Computed values

* Co2GaSn3 [Fmm2]: r2SCAN V/N 17.0 A^3/atom
* Cu1 Ir1 Pd1 Ti1 [F-43m]: SevenNet-l3i5 (machine-learned potential) V/N 14.2 A^3/atom
* Ca1 P1 Zn1 [C2/m]: PET-OMat-S (machine-learned potential) V/N 21.5 A^3/atom
* lanthanum orthoantimonate [C2/c]: r2SCAN+D4 V/N 13.8 A^3/atom
* Li2 Mg1 S2 Se2 Si1 [C2]: PET-OMat-S (machine-learned potential) V/N 22.0 A^3/atom
* ScPd5Ag2 [I4/mmm]: MACE-MPA-0 (machine-learned potential) V/N 16.5 A^3/atom
* Ca4 Ge1 S2 Te3 [P1]: HSE06 V/N 28.5 A^3/atom
* PtSnMoS6 [P312]: r2SCAN+rVV10 V/N 21.0 A^3/atom
* Ba1 F6 Pb1 Sr1 [Imm2]: PBEsol V/N 17.5 A^3/atom
* Au3 Co1 Cu2 Sn6 [C2/m]: r2SCAN V/N 20.3 A^3/atom
* Ni6Au2Sn4BiSb [P1]: HSE06 V/N 17.5 A^3/atom
* Ti2Pt2AlSb [I-42d]: r2SCAN V/N 18.8 A^3/atom
* stannic oxide [P6222]: SG4 V/N 22.8 A^3/atom [expt.: SnO2 (P42/mnm): volume = 11.97 Å³/atom (diffraction)]
* In2AlGaP2As2 [P2]: PET-OMAD-S (machine-learned potential) V/N 24.0 A^3/atom
* Al1 Ga2 In3 N6 [P1]: MACE-MPA-0+D3(BJ) (machine-learned potential) V/N 13.2 A^3/atom
* Ca4 In3 Mg6 Zn1 [P1]: PBEsol V/N 25.8 A^3/atom
* ordered Cd0.75Hg0.25Se0.25S0.75 [Amm2]: r2SCAN V/N 26.5 A^3/atom
* Ca2 Mg1 Sr2 [I4/mmm]: r2SCAN V/N 43.4 A^3/atom
* ZnSc2Se4 [Fd-3m]: PET-MAD-S 1.6 (machine-learned potential) V/N 23.8 A^3/atom
* Ga3SiCPN2 [Pm]: PBEsol V/N 12.9 A^3/atom
* Ag4 Mg1 Pd4 [I4/mmm]: SevenNet-l3i5 (machine-learned potential) V/N 16.6 A^3/atom
* Al1 La1 Pb2 [P-3m1]: SevenNet-0 (machine-learned potential) V/N 30.4 A^3/atom
* Sc3P [Pnma]: PET-OMat-S (machine-learned potential) V/N 20.6 A^3/atom
* Ag1 Au2 [Pnma]: EAM (force field) V/N 16.8 A^3/atom
* La1 Pb2 Ru2 Si2 Y1 [P-1]: HSE06 V/N 21.5 A^3/atom
* AgPd5InSb [I4mm]: PBEsol V/N 16.3 A^3/atom
* Ag2 Mg1 S4 Si1 [I-42m]: optB88-vdW V/N 22.2 A^3/atom
* ziesite (copper(II) pyrovanadate): MACE-MPA-0 (machine-learned potential) (remark: not the ground state) V/N 14.4 A^3/atom [expt.: volume = 13.30 Å³/atom (diffraction)]
* Lu1 Na1 O1 S1 [Fdd2]: PBEsol (remark: doubtful: the cell's symmetry or starting geometry may have kept it from a lower structure) V/N 16.8 A^3/atom
* Al2 Co3 Ga1 Mn3 Ta3 [Imm2]: MACE-MPA-0 (machine-learned potential) V/N 13.2 A^3/atom
* C4 Co3 Nb1 [Pm-3m]: PBEsol V/N 8.8 A^3/atom
* Au4 Ti1 [I4/m]: PET-OMat-S (machine-learned potential) V/N 17.3 A^3/atom